Relaxed structures from a DFT study of Ce on W's site in WSe2 (P63/mmc)

They can include metastable forms and reference structures, such as a clean host or a free molecule. Learned potentials proposed many of the starting structures, and made any amorphous part.

A periodic cell (CeSe36W17, net moment 2 μB), relaxed in HSE06 with forces of up to 0.15 eV/Å left:
54
Lattice="9.9001 0 0 4.95 8.5737 0 0 0 13.1509" pbc="T T T"
Se 1.813 0.862 1.551
Se 4.959 0.934 1.584
Se 8.097 0.866 1.557
Se 9.902 4.003 1.554
Se 8.273 6.687 1.592
Se 11.536 6.692 1.586
Se 3.279 3.802 1.662
Se 6.615 3.81 1.656
Se 4.954 6.679 1.652
W 3.394 1.852 3.284
W 6.512 1.873 3.285
Ce 9.901 1.902 3.284
W 4.943 4.758 3.285
W 8.234 4.864 3.285
W 11.55 4.874 3.285
W 6.668 7.557 3.284
W 9.901 7.624 3.285
W 13.135 7.56 3.284
Se 3.279 3.801 4.907
Se 6.614 3.809 4.914
Se 4.955 6.679 4.917
Se 1.814 0.861 5.016
Se 4.959 0.933 4.985
Se 8.097 0.865 5.012
Se 9.902 4.002 5.016
Se 8.272 6.687 4.977
Se 11.537 6.691 4.984
Se 3.3 1.906 8.211
Se 6.599 1.906 8.211
Se 9.899 1.905 8.207
Se 4.948 4.762 8.206
Se 8.247 4.762 8.211
Se 11.551 4.762 8.21
Se 6.598 7.62 8.212
Se 9.899 7.622 8.212
Se 13.2 7.62 8.21
W 1.654 0.958 9.86
W 4.955 0.958 9.86
W 8.256 0.958 9.859
W 3.307 3.816 9.859
W 6.601 3.816 9.86
W 9.905 3.814 9.859
W 4.954 6.669 9.859
W 8.254 6.673 9.859
W 11.556 6.673 9.859
Se 3.3 1.906 11.509
Se 6.599 1.905 11.509
Se 9.899 1.905 11.511
Se 4.949 4.762 11.513
Se 8.248 4.762 11.507
Se 11.551 4.763 11.508
Se 6.597 7.619 11.508
Se 9.9 7.62 11.507
Se 13.201 7.62 11.508

A periodic cell (CeSe36W17, charge -1, net moment 1 μB), relaxed in HSE06 with forces of up to 0.12 eV/Å left:
54
Lattice="9.9001 0 0 4.95 8.5737 0 0 0 13.1509" pbc="T T T"
Se 1.814 0.865 1.539
Se 8.097 0.861 1.547
Se 9.909 3.984 1.543
Se 4.95 0.948 1.621
Se 3.324 3.82 1.648
Se 4.97 6.686 1.65
Se 8.282 6.682 1.597
Se 11.549 6.663 1.623
Se 6.632 3.812 1.651
W 3.347 1.902 3.285
W 6.544 1.885 3.285
Ce 9.913 1.896 3.289
W 4.978 4.771 3.285
W 8.249 4.849 3.286
W 11.574 4.792 3.285
W 6.676 7.565 3.285
W 9.9 7.614 3.285
W 13.164 7.573 3.285
Se 4.95 0.946 4.949
Se 3.325 3.819 4.922
Se 6.631 3.811 4.92
Se 4.971 6.686 4.92
Se 11.55 6.662 4.947
Se 1.819 0.863 5.034
Se 8.094 0.858 5.026
Se 9.91 3.986 5.031
Se 8.283 6.682 4.973
Se 3.3 1.906 8.209
Se 6.598 1.906 8.209
Se 9.899 1.905 8.206
Se 4.949 4.763 8.207
Se 8.248 4.763 8.21
Se 11.55 4.763 8.208
Se 6.598 7.621 8.21
Se 9.899 7.622 8.209
Se 13.199 7.621 8.209
W 1.654 0.959 9.86
W 4.954 0.959 9.86
W 8.255 0.958 9.859
W 3.306 3.816 9.86
W 6.603 3.816 9.86
W 9.905 3.815 9.859
W 4.954 6.671 9.859
W 8.254 6.673 9.86
W 11.555 6.673 9.859
Se 3.299 1.906 11.511
Se 6.599 1.905 11.511
Se 9.899 1.905 11.513
Se 4.95 4.763 11.513
Se 8.249 4.763 11.509
Se 11.55 4.763 11.51
Se 6.598 7.62 11.509
Se 9.9 7.621 11.51
Se 13.199 7.62 11.51

A periodic cell (CeSe36W17, charge -2), relaxed in HSE06:
54
Lattice="9.9001 0 0 4.95 8.5737 0 0 0 13.1509" pbc="T T T"
Se 1.81 0.871 1.54
Se 8.127 0.866 1.542
Se 9.923 3.961 1.54
Se 4.971 0.941 1.625
Se 8.275 6.665 1.638
Se 11.564 6.666 1.627
Se 3.32 3.805 1.66
Se 6.625 3.807 1.653
Se 4.974 6.667 1.652
W 3.356 1.876 3.292
W 6.569 1.887 3.291
Ce 9.909 1.889 3.298
W 4.972 4.758 3.291
W 8.261 4.787 3.292
W 11.567 4.795 3.291
W 6.643 7.588 3.292
W 9.919 7.613 3.29
W 13.186 7.575 3.291
Se 3.32 3.805 4.922
Se 6.624 3.807 4.929
Se 4.973 6.665 4.931
Se 8.276 6.665 4.943
Se 1.816 0.868 5.049
Se 4.971 0.939 4.955
Se 8.121 0.861 5.046
Se 9.924 3.967 5.049
Se 11.565 6.666 4.952
Se 3.3 1.907 8.217
Se 6.599 1.906 8.217
Se 9.899 1.906 8.213
Se 4.949 4.763 8.213
Se 8.247 4.763 8.217
Se 11.551 4.763 8.216
Se 6.598 7.62 8.217
Se 9.898 7.621 8.216
Se 13.2 7.621 8.216
W 1.654 0.957 9.869
W 4.954 0.957 9.87
W 8.255 0.958 9.869
W 3.306 3.816 9.869
W 6.601 3.816 9.869
W 9.904 3.815 9.869
W 4.954 6.67 9.869
W 8.253 6.672 9.869
W 11.555 6.673 9.869
Se 3.3 1.905 11.522
Se 6.6 1.905 11.522
Se 9.9 1.905 11.524
Se 4.949 4.763 11.526
Se 8.248 4.763 11.521
Se 11.551 4.763 11.521
Se 6.598 7.62 11.521
Se 9.899 7.62 11.522
Se 13.2 7.62 11.521

A periodic cell (CeSe36W17, charge +2), relaxed in HSE06:
54
Lattice="9.9001 0 0 4.95 8.5737 0 0 0 13.1509" pbc="T T T"
Se 8.284 6.691 1.546
Se 1.809 0.844 1.564
Se 4.95 0.933 1.602
Se 8.08 0.857 1.555
Se 6.633 3.804 1.646
Se 9.885 4.009 1.555
Se 11.534 6.678 1.611
Se 3.301 3.803 1.674
Se 4.961 6.69 1.651
W 3.372 1.843 3.287
W 6.515 1.89 3.286
Ce 9.889 1.909 3.28
W 4.982 4.769 3.286
W 11.537 4.843 3.28
W 8.21 4.921 3.287
W 6.715 7.515 3.285
W 9.876 7.612 3.286
W 13.148 7.569 3.288
Se 3.293 3.813 4.895
Se 6.63 3.809 4.928
Se 4.956 6.695 4.92
Se 1.802 0.848 5.006
Se 4.945 0.936 4.972
Se 8.081 0.863 5.013
Se 9.885 4.01 5.008
Se 8.283 6.693 5.025
Se 11.533 6.681 4.958
Se 3.3 1.901 8.212
Se 6.599 1.901 8.215
Se 9.901 1.903 8.212
Se 4.948 4.758 8.214
Se 8.25 4.759 8.215
Se 11.55 4.758 8.21
Se 6.6 7.619 8.216
Se 9.901 7.622 8.217
Se 13.2 7.62 8.212
W 1.657 0.958 9.86
W 4.952 0.96 9.861
W 8.257 0.958 9.859
W 3.305 3.814 9.859
W 6.605 3.813 9.861
W 9.906 3.816 9.858
W 4.953 6.675 9.858
W 8.257 6.674 9.859
W 11.557 6.67 9.856
Se 3.296 1.907 11.508
Se 6.6 1.905 11.506
Se 9.899 1.907 11.506
Se 4.944 4.763 11.504
Se 8.25 4.764 11.502
Se 11.548 4.765 11.505
Se 6.597 7.623 11.503
Se 9.902 7.621 11.501
Se 13.197 7.622 11.503

A periodic cell (CeSe36W17), relaxed in HSE06 with forces of up to 0.13 eV/Å left:
54
Lattice="9.9001 0 0 4.95 8.5737 0 0 0 13.1509" pbc="T T T"
Se 8.076 0.856 1.55
Se 1.805 0.864 1.563
Se 4.938 0.95 1.627
Se 3.313 3.822 1.645
Se 9.898 3.986 1.569
Se 8.278 6.684 1.598
Se 11.536 6.664 1.623
Se 6.621 3.816 1.652
Se 4.961 6.692 1.654
W 3.332 1.904 3.285
W 6.532 1.888 3.285
Ce 9.881 1.885 3.283
W 4.965 4.774 3.286
W 11.561 4.796 3.285
W 8.243 4.854 3.286
W 6.678 7.567 3.285
W 9.894 7.617 3.285
W 13.143 7.569 3.286
Se 4.939 0.949 4.944
Se 3.313 3.821 4.926
Se 6.621 3.815 4.92
Se 4.962 6.693 4.917
Se 11.536 6.662 4.948
Se 1.803 0.863 5.005
Se 8.079 0.855 5.019
Se 9.899 3.985 5.002
Se 8.278 6.684 4.973
Se 3.3 1.904 8.209
Se 6.599 1.905 8.209
Se 9.9 1.904 8.207
Se 4.95 4.762 8.207
Se 8.249 4.762 8.209
Se 11.551 4.762 8.208
Se 6.601 7.621 8.21
Se 9.901 7.622 8.208
Se 13.2 7.619 8.209
W 1.655 0.958 9.86
W 4.954 0.958 9.859
W 8.254 0.957 9.859
W 3.305 3.815 9.859
W 6.603 3.816 9.859
W 9.905 3.814 9.857
W 4.955 6.672 9.858
W 8.256 6.673 9.859
W 11.555 6.673 9.858
Se 3.3 1.906 11.51
Se 6.598 1.906 11.509
Se 9.899 1.906 11.511
Se 4.949 4.763 11.51
Se 8.25 4.764 11.507
Se 11.549 4.764 11.509
Se 6.599 7.621 11.509
Se 9.901 7.622 11.509
Se 13.2 7.62 11.508

A periodic cell (CeSe36W17, charge +1, net moment 1 μB), relaxed in DD-RSH-CAM:
54
Lattice="9.9001 0 0 4.95 8.5737 0 0 0 13.1509" pbc="T T T"
Se 8.105 0.86 1.55
Se 1.826 0.856 1.552
Se 4.968 0.933 1.584
Se 9.911 4.003 1.553
Se 8.288 6.688 1.588
Se 11.548 6.687 1.584
Se 3.292 3.801 1.654
Se 6.632 3.807 1.652
Se 4.967 6.68 1.653
W 3.395 1.852 3.285
W 6.529 1.864 3.285
Ce 9.906 1.902 3.285
W 4.959 4.752 3.285
W 8.25 4.868 3.285
W 11.559 4.86 3.284
W 6.687 7.56 3.287
W 9.913 7.622 3.285
W 13.137 7.564 3.287
Se 3.291 3.802 4.916
Se 6.632 3.807 4.918
Se 4.966 6.681 4.919
Se 1.823 0.858 5.02
Se 4.969 0.935 4.987
Se 8.106 0.86 5.021
Se 9.911 4.007 5.016
Se 8.289 6.689 4.983
Se 11.547 6.686 4.986
Se 3.299 1.902 8.208
Se 6.6 1.904 8.208
Se 9.9 1.903 8.204
Se 4.949 4.761 8.205
Se 8.248 4.761 8.208
Se 11.55 4.761 8.207
Se 6.6 7.62 8.21
Se 9.9 7.621 8.209
Se 13.2 7.62 8.208
W 1.654 0.959 9.862
W 4.955 0.958 9.861
W 8.255 0.959 9.86
W 3.305 3.816 9.86
W 6.603 3.816 9.861
W 9.906 3.814 9.858
W 4.955 6.671 9.859
W 8.255 6.673 9.86
W 11.555 6.674 9.859
Se 3.299 1.907 11.513
Se 6.599 1.906 11.512
Se 9.898 1.907 11.515
Se 4.947 4.763 11.515
Se 8.25 4.763 11.51
Se 11.547 4.764 11.511
Se 6.596 7.621 11.512
Se 9.9 7.622 11.511
Se 13.199 7.622 11.511

A periodic cell (CeSe36W17, net moment 2 μB), relaxed in DD-RSH-CAM with forces of up to 0.15 eV/Å left:
54
Lattice="9.9001 0 0 4.95 8.5737 0 0 0 13.1509" pbc="T T T"
Se 1.812 0.864 1.547
Se 4.959 0.935 1.58
Se 8.098 0.867 1.551
Se 9.903 3.999 1.55
Se 4.954 6.681 1.649
Se 8.272 6.686 1.591
Se 11.537 6.692 1.583
Se 3.279 3.802 1.657
Se 6.615 3.81 1.652
W 3.392 1.852 3.284
W 6.515 1.871 3.284
Ce 9.899 1.901 3.284
W 4.941 4.756 3.285
W 8.237 4.86 3.285
W 11.549 4.872 3.285
W 6.668 7.562 3.284
W 9.901 7.623 3.285
W 13.134 7.564 3.285
Se 3.28 3.801 4.913
Se 6.615 3.809 4.917
Se 4.955 6.681 4.919
Se 1.812 0.864 5.021
Se 4.96 0.934 4.989
Se 8.099 0.866 5.018
Se 9.903 3.999 5.02
Se 8.272 6.686 4.979
Se 11.538 6.691 4.987
Se 3.3 1.905 8.207
Se 6.599 1.906 8.207
Se 9.899 1.904 8.203
Se 4.948 4.762 8.202
Se 8.246 4.762 8.207
Se 11.55 4.762 8.206
Se 6.597 7.619 8.208
Se 9.899 7.621 8.208
Se 13.2 7.62 8.206
W 1.654 0.958 9.86
W 4.955 0.958 9.86
W 8.257 0.958 9.859
W 3.307 3.816 9.859
W 6.601 3.816 9.86
W 9.905 3.814 9.859
W 4.954 6.669 9.859
W 8.254 6.673 9.859
W 11.556 6.673 9.859
Se 3.299 1.906 11.513
Se 6.599 1.905 11.513
Se 9.899 1.905 11.516
Se 4.948 4.762 11.517
Se 8.247 4.762 11.511
Se 11.55 4.763 11.512
Se 6.597 7.619 11.511
Se 9.9 7.62 11.511
Se 13.2 7.619 11.512

A periodic cell (CeSe36W17, charge -1, net moment 1 μB), relaxed in DD-RSH-CAM:
54
Lattice="9.9001 0 0 4.95 8.5737 0 0 0 13.1509" pbc="T T T"
Se 1.814 0.866 1.534
Se 8.099 0.862 1.539
Se 9.909 3.984 1.539
Se 4.951 0.948 1.617
Se 3.323 3.819 1.646
Se 6.632 3.811 1.647
Se 4.97 6.687 1.647
Se 8.282 6.682 1.596
Se 11.55 6.664 1.619
W 3.346 1.898 3.285
W 6.548 1.883 3.285
Ce 9.91 1.894 3.289
W 4.978 4.771 3.285
W 8.251 4.846 3.286
W 11.57 4.793 3.285
W 6.676 7.568 3.285
W 9.9 7.614 3.285
W 13.162 7.577 3.285
Se 3.324 3.819 4.925
Se 6.631 3.811 4.923
Se 4.971 6.687 4.923
Se 1.82 0.864 5.039
Se 4.952 0.947 4.953
Se 8.095 0.859 5.033
Se 9.911 3.985 5.035
Se 8.283 6.681 4.975
Se 11.551 6.663 4.951
Se 3.299 1.906 8.205
Se 6.598 1.906 8.205
Se 9.899 1.905 8.202
Se 4.949 4.763 8.202
Se 8.247 4.763 8.206
Se 11.55 4.763 8.204
Se 6.598 7.62 8.206
Se 9.899 7.622 8.205
Se 13.199 7.62 8.205
W 1.654 0.959 9.86
W 4.954 0.959 9.86
W 8.255 0.958 9.859
W 3.306 3.817 9.86
W 6.603 3.816 9.86
W 9.905 3.815 9.859
W 4.954 6.671 9.859
W 8.254 6.673 9.86
W 11.555 6.673 9.859
Se 3.299 1.906 11.515
Se 6.599 1.905 11.515
Se 9.899 1.905 11.517
Se 4.949 4.763 11.517
Se 8.248 4.762 11.513
Se 11.55 4.763 11.514
Se 6.598 7.62 11.514
Se 9.9 7.62 11.514
Se 13.199 7.62 11.514

A periodic cell (CeSe36W17, charge -2), relaxed in DD-RSH-CAM:
54
Lattice="9.9001 0 0 4.95 8.5737 0 0 0 13.1509" pbc="T T T"
Se 1.81 0.87 1.538
Se 8.127 0.867 1.537
Se 9.923 3.962 1.536
Se 4.971 0.94 1.619
Se 8.275 6.666 1.634
Se 11.564 6.668 1.621
Se 3.317 3.804 1.66
Se 6.626 3.807 1.651
Se 4.975 6.668 1.651
W 3.357 1.87 3.29
W 6.568 1.884 3.289
Ce 9.909 1.888 3.312
W 4.974 4.759 3.288
W 8.268 4.791 3.29
W 11.563 4.8 3.289
W 6.648 7.589 3.291
W 9.92 7.614 3.288
W 13.183 7.575 3.29
Se 3.318 3.805 4.918
Se 6.626 3.807 4.927
Se 4.973 6.665 4.929
Se 8.277 6.666 4.946
Se 4.971 0.938 4.958
Se 11.564 6.668 4.955
Se 1.827 0.861 5.059
Se 8.109 0.852 5.056
Se 9.926 3.982 5.058
Se 3.3 1.906 8.214
Se 6.599 1.906 8.215
Se 9.899 1.906 8.213
Se 4.949 4.763 8.211
Se 8.247 4.763 8.215
Se 11.55 4.763 8.214
Se 6.597 7.621 8.215
Se 9.898 7.621 8.215
Se 13.2 7.622 8.214
W 1.654 0.957 9.868
W 4.953 0.958 9.87
W 8.254 0.957 9.869
W 3.306 3.816 9.869
W 6.601 3.815 9.87
W 9.904 3.816 9.869
W 4.953 6.669 9.869
W 8.252 6.672 9.869
W 11.555 6.672 9.868
Se 3.299 1.905 11.524
Se 6.6 1.904 11.525
Se 9.9 1.905 11.525
Se 4.949 4.762 11.528
Se 8.249 4.762 11.523
Se 11.55 4.763 11.523
Se 6.598 7.62 11.523
Se 9.899 7.619 11.523
Se 13.2 7.621 11.523

A periodic cell (CeSe36W17, charge +2), relaxed in DD-RSH-CAM:
54
Lattice="9.9001 0 0 4.95 8.5737 0 0 0 13.1509" pbc="T T T"
Se 8.084 0.86 1.548
Se 9.886 4.007 1.549
Se 8.282 6.69 1.546
Se 1.809 0.846 1.558
Se 4.952 0.933 1.597
Se 6.632 3.803 1.641
Se 4.961 6.689 1.647
Se 11.536 6.679 1.607
Se 3.3 3.803 1.67
W 3.372 1.841 3.287
W 6.518 1.889 3.285
Ce 9.888 1.907 3.281
W 4.981 4.767 3.286
W 11.535 4.844 3.28
W 8.211 4.913 3.287
W 6.71 7.52 3.285
W 9.875 7.613 3.286
W 13.149 7.573 3.288
Se 3.292 3.813 4.9
Se 6.63 3.809 4.933
Se 4.956 6.695 4.925
Se 1.802 0.85 5.013
Se 4.947 0.937 4.977
Se 8.085 0.866 5.02
Se 9.886 4.009 5.014
Se 8.282 6.693 5.025
Se 11.534 6.683 4.962
Se 3.3 1.901 8.208
Se 6.599 1.901 8.211
Se 9.901 1.902 8.207
Se 4.948 4.758 8.21
Se 8.25 4.759 8.211
Se 11.55 4.757 8.206
Se 6.6 7.619 8.213
Se 9.901 7.622 8.213
Se 13.2 7.62 8.208
W 1.656 0.958 9.86
W 4.953 0.961 9.861
W 8.257 0.959 9.859
W 3.305 3.814 9.859
W 6.605 3.813 9.861
W 9.907 3.816 9.857
W 4.953 6.675 9.857
W 8.257 6.674 9.859
W 11.557 6.67 9.856
Se 3.296 1.907 11.512
Se 6.599 1.905 11.51
Se 9.898 1.907 11.511
Se 4.944 4.763 11.508
Se 8.25 4.763 11.505
Se 11.548 4.765 11.509
Se 6.597 7.623 11.507
Se 9.902 7.621 11.505
Se 13.196 7.622 11.507

A periodic cell (CeSe36W17), relaxed in DD-RSH-CAM with forces of up to 0.11 eV/Å left:
54
Lattice="9.9001 0 0 4.95 8.5737 0 0 0 13.1509" pbc="T T T"
Se 8.08 0.858 1.542
Se 1.804 0.866 1.557
Se 4.94 0.951 1.625
Se 3.312 3.822 1.642
Se 6.621 3.816 1.648
Se 9.899 3.983 1.563
Se 8.276 6.683 1.598
Se 11.538 6.664 1.621
Se 4.96 6.693 1.65
W 3.329 1.903 3.285
W 6.536 1.886 3.285
Ce 9.881 1.883 3.283
W 4.965 4.774 3.286
W 8.245 4.849 3.286
W 11.559 4.793 3.285
W 6.675 7.572 3.285
W 9.894 7.617 3.285
W 13.143 7.574 3.286
Se 4.94 0.95 4.946
Se 3.312 3.821 4.929
Se 6.621 3.815 4.923
Se 4.962 6.694 4.921
Se 1.802 0.866 5.011
Se 8.082 0.857 5.027
Se 9.899 3.983 5.007
Se 8.277 6.683 4.972
Se 11.537 6.663 4.95
Se 3.299 1.903 8.205
Se 6.599 1.904 8.205
Se 9.9 1.903 8.203
Se 4.95 4.762 8.203
Se 8.249 4.761 8.205
Se 11.551 4.761 8.204
Se 6.601 7.621 8.207
Se 9.901 7.621 8.204
Se 13.199 7.619 8.205
W 1.655 0.959 9.861
W 4.955 0.958 9.859
W 8.254 0.958 9.859
W 3.305 3.815 9.859
W 6.604 3.816 9.859
W 9.905 3.814 9.857
W 4.955 6.672 9.858
W 8.255 6.674 9.859
W 11.555 6.673 9.858
Se 3.299 1.907 11.514
Se 6.597 1.906 11.513
Se 9.898 1.906 11.515
Se 4.949 4.763 11.514
Se 8.25 4.764 11.511
Se 11.548 4.764 11.512
Se 6.598 7.621 11.513
Se 9.901 7.622 11.513
Se 13.199 7.62 11.512
